How well do first-principles methods describe CaRh6As4 (P-6m2)?

### Volume
| source | value | notes |
|---|---|---|
| r2SCAN | 15.52 Å³/atom | calculated |
| PBE | 15.85 Å³/atom | calculated |
| expt. | 15.33 Å³/atom | diffraction |

### Lattice constant c
| source | value | notes |
|---|---|---|
| r2SCAN | 3.769 Å | calculated |
| expt. | 3.755 Å | diffraction |

### Lattice constant a
| source | value | notes |
|---|---|---|
| r2SCAN | 7.226 Å | calculated |
| expt. | 7.201 Å | diffraction |